At the LDA level, the neutral point defect Pᵢ in InBP₂ in R3m, #160 (calculated in a cell of 28 atoms) shows a density of states N(E) averaged over approximately EF ± 0.4 eV of 0.129 states/eV per atom.
According to PBE, GaP in I4̄m2, #119 ((001) biaxial strain, ε∥ = +1.2%) has a calculated largest energy gap near the Fermi level of 1.392 eV and a calculated highest occupied to lowest unoccupied eigenvalue gap of 1.392 eV. In the lab, unstrained GaP (cubic, F-43m) shows a band gap of 2.26 eV (300 K).
According to PBE, the (10-10) surface of wurtzite AlN in P63mc (13.6 Å film) has an average distance from each atom to its closest neighbor of 1.861 angstrom, a z_max − z_min of the slab's atomic positions of 11.66 angstrom and a minimum interatomic distance of 1.775 angstrom.
According to PBE, TaVO₅(100) surface in Pmn2₁, #31 (5.6 Å thick) has a calculated energy band gap of 1.58 eV.
At the r2SCAN+rVV10 level, Li₂MnN₂ in P3̄m1, #164 shows a largest atomic spin magnetic moment of 2.960 μ_B.
At the PBEsol+U level, AlVO₄(100) surface in I4̄m2, #119 (7.4 Å thick) shows a calculated direct gap Eg,dir of 1.745 eV.
According to HSE06@PBE, rocksalt PbTe(001) surface (16.4 Å thick) has a calculated energy band gap of 1.22 eV. Measurements on bulk PbTe (rock-salt, Fm-3m) find a band gap of 0.3 eV.
At the PBE0@PBE level, the (010) surface of Li2AgBr3 in C2/m (18.0 Å film) shows an E_vac − E_CBM of 2.63 eV.
At the PBE level, the neutral point defect V(Si) (site 3 of 4) in Si in C2/m, #12 (relative to the pure elements, supercell of 48 atoms) (remark: doubtful) shows an E_form of 2.87 eV.
According to PBE+D3(BJ), an ultrathin sheet of ordered SnS₁.₅Se₀.₅ in Pmc2₁, #26 (1L) has a calculated direct gap Eg,dir of 1.135 eV.
According to PET-OMAD-S (machine-learned potential), ordered Sc₀.₆In₀.₄N in C2/m, #12 has an atomic volume of 11.7 Å³ per atom.
According to PBEsol, a sheet of W4Te3S5 has a density of states N(E) averaged over approximately EF ± 0.4 eV of 0.236 states/eV per atom and an E_mix (reference: WTe₂ and WS₂ sheets of the same type) of -31.86 meV per atom.
At the vdW-DF level, LaAu(010) surface in Cmcm, #63 (22.7 Å thick) shows a density of states N(E) averaged over approximately EF ± 0.2 eV of 0.978 states/eV per atom.
According to PBEsol, the point defect Bi(Si) in zincblende Si₀.₅Ge₀.₅ in F4̄3m, #216 (substituted fraction x = 1/16) has a ΔE_sub of 1.28 eV.
At the r2SCAN level, the (101) surface of SrCo2As2 in I4/mmm (7.5 Å film) (remark: doubtful: it includes the strain energy of another functional's geometry) shows a surface energy σ of 1.02 J/m².
According to PBE, a neutral Ge-on-Si antisite (next to 4 C) in GeSi2C2Sn in P3m1 (24-atom cell) has a density of states N(E) averaged over approximately EF ± 0.4 eV of 0.114 states/eV per atom.
At the r2SCAN level, PdPtGeSi in Cm, #8 shows a calculated energy band gap of 0.00 eV.
According to PET-OMat-S+D3(BJ) (machine-learned potential), 4H-SiC(101̄0) surface (d_slab = 10.7 Å, hydrogen termination) has a surface formation energy with respect to the bulk and H₂ molecules of 0.159 J/m².
According to PBEsol, a neutral B interstitial in cristobalite-type BPO4 in I-4 (30-atom cell, from the pure elements) (remark: doubtful: it includes the strain energy of another functional's geometry) has an E_form of 4.15 eV.
According to PET-OMat-S (machine-learned potential), the neutral point defect V(B) in MoB₄ in Immm, #71 (40-atom simulation cell, B-rich chemical potentials) has an E_form of 2.24 eV.
According to r2SCAN, CoNiSi2 in Pmc21 has a lattice constant a of 3.158 angstrom, a b of 5.749 angstrom and a c-axis lattice parameter of 5.149 angstrom.
At the LDA level, AgCuZn₃(112̄0) surface in P3m1, #156 (6.4 Å thick) (remark: doubtful: it includes the strain energy of another functional's geometry) shows a surface energy σ of 1.39 J/m².
At the LDA level, the point defect Te(S) in ordered PdSe₁.₅S₀.₅ in P2₁, #4 (substituted fraction x = 1/4) (remark: doubtful) shows a density of states N(E) averaged over approximately EF ± 0.4 eV of 0.329 states/eV per atom.
At the SevenNet-0 (machine-learned potential) level, a neutral W-on-S antisite in a sheet of WS2 (36-atom cell, W-rich) shows an E_form of 3.25 eV.
At the r2SCAN level, chalcopyrite MgSiN₂(110) surface in I4̄2d, #122 (9.8 Å thick) shows a calculated energy band gap of 3.14 eV. In the lab, bulk MgSiN2 (wurtzite-type superstructure, orthorhombic, Pna21) shows a band gap of 5.6 eV (powder, X-ray absorption and emission spectroscopy).
At the r2SCAN+rVV10+SOC level, a sheet of SnGeF4 in P21 (1 layer) shows an E_vac − E_CBM of 2.41 eV.
According to PBEsol, BaSrTiHfO₆(100) surface in I4̄, #82 (5.7 Å thick) has an ionization energy of 4.92 eV.
According to r2SCAN, an ultrathin sheet of TiSnS₂Se₂ in C2/m, #12 (2 ML) has a workfunction of 6.09 eV.
According to HSE06@PBE, Ga₂AlAsSb₂(100) surface in Imm2, #44 (4.3 Å thick) has a calculated direct gap Eg,dir of 1.416 eV.
At the PBEsol level, Al₆P₄SbAs in Cm, #8 shows an atomic volume of 22.1 Å³ per atom.
At the PBE+D2 level, β-GaN(110) surface (11.0 Å thick) shows a calculated energy band gap of 1.70 eV. When bulk GaN (zincblende, F-43m) is measured, the band gap is 3.3 eV (0 K).
According to optB86b-vdW, rutile IrO₂(100) surface (17.9 Å thick) has a density of states N(E) averaged over approximately EF ± 0.2 eV of 0.663 states/eV per atom.